formula	space group	system	theory	result	experimental value
orthorhombic Zr3FeN	Cmcm	-	r²SCAN	maximum local moment m_max 2.08 Bohr magnetons; μ_0M_s 0.00 T; magnitude of the spin polarisation P at the Fermi energy 0.00 %; energy of the lowest non-ferromagnetic order relative to the ferromagnetic state -72 meV per magnetic atom	-
monoclinic Au3SnAs7	P21/m	-	r²SCAN	magnetic moment 0.00 μ_B/atom	-
BaPd4Bi2	I4/mcm	-	r²SCAN	density ρ 10.35 g/cm3; formation energy ΔE_cp relative to the most competing phases 13 meV per atom; energy of cohesion 3.79 eV atom⁻¹; density of states at the Fermi level 0.57 per eV per atom	-
hexagonal Bi2Ge3O9	P63/m	-	HSE06	calculated band gap 4.48 eV	-
tetragonal CuHg2BSe4	I-4	-	HSE06 with spin-orbit coupling	calculated band gap 0.66 eV	-
orthorhombic Sb2Te2S	Pnma	-	a fit to the RPA's screening (on r2SCAN's bands)	inverse screening length 1.18 Å⁻¹	-
YRh3Si2	Imma	(121) surface	r²SCAN	vacuum work function 4.35 eV	-
monoclinic La(CN2)Cl	P21/m	temperature: 300, mass of: Cl, mass: 1.0	Boltzmann equation in r2SCAN, with Cl's mass set to 1	orientation-averaged phonon thermal conductivity at 300 K from the Boltzmann transport equation using r²SCAN and a modified mass for one element 6.54 W m-1 K-1; lattice thermal conductivity along the most conductive direction at 300 K (BTE, r2SCAN, atomic mass of one element changed) 7.83 W m-1 K-1; lattice thermal conductivity along the least conductive direction at 300 K (BTE, r2SCAN, one element's atomic mass modified) 4.69 W m-1 K-1; κ_L,max/κ_L,min at 300 K (r²SCAN, BTE, mass of one element modified) 1.67; isotopically pure average lattice thermal conductivity at 300 K (r2SCAN, BTE, one element's mass changed) 6.55 W m-1 K-1; mean fractional linewidth ⟨Γ/ω⟩ at T = 300 K from the phonon BTE (r2SCAN, one element assigned a different mass) 1.89 %	-
tetragonal Sc5ZrCo4	P4/mmm	-	r2SCAN, with independent particles	optical constant k of the film at 193 nm 1.97; refractive index n of the film at 193 nm 0.99; thickness giving an optical density (OD) of 3 at a wavelength of 193 nm 57 nm	-
trigonal ScTi2N3	P-3m1	-	r²SCAN	density ρ 5.05 g/cm3; formation energy ΔE_cp relative to the most competing phases 0 meV per atom; energy of cohesion 6.65 eV atom⁻¹; density of states at the Fermi level 0.33 per eV per atom	-
sulvanite-type Cu3VTe4	-	-	a photodiode's simulation (drift-diffusion, with HSE06's gap and AMSET on r2SCAN's bands)	bandwidth (BW) as a photodiode 20.69 GHz; bandwidth × quantum efficiency 20.69 GHz; saturation photocurrent density 1263.6 A/cm²; photodiode quantum efficiency (QE) at 630 nm 100 %	-
antiperovskite Ca3GeN	-	-	r²SCAN	density ρ 3.11 g/cm3; formation energy ΔE_cp relative to the most competing phases -4 meV per atom; density of states at the Fermi level 0.59 per eV per atom	-
Y2PtSe	P63/mmc	-	r²SCAN	bulk elastic modulus 82 GPa	-
K2Te	Fm-3m	-	r2SCAN+rVV10	V/N 44.6 A^3/atom	volume = 46.50 Å³/atom (diffraction)
trigonal SrSnTeO6	P312	temperature: 300	Boltzmann equation in PET-MAD, on a structure that the potential relaxed and DFT didn't	average phonon thermal conductivity at 300 K from Boltzmann transport with an ML potential 8.82 W m-1 K-1; maximum directional lattice thermal conductivity κ_lat at T = 300 K (BTE with MLIP force constants) 10.89 W m-1 K-1; phonon thermal conductivity κ_ph in the direction where it is lowest, from the Boltzmann equation with an ML potential at 300 K 4.69 W m-1 K-1; κ_L,max/κ_L,min at 300 K (MLIP, BTE) 2.32; isotopically pure mean κ_L at 300 K (MLIP, BTE) 8.95 W m-1 K-1; phonon ⟨Γ/ω⟩ at 300 K (MLIP, BTE) 1.10 %	-
rhombohedral Nb3TeI7	R3m	-	r2SCAN+rVV10	magnetic moment 0.00 μ_B/atom	-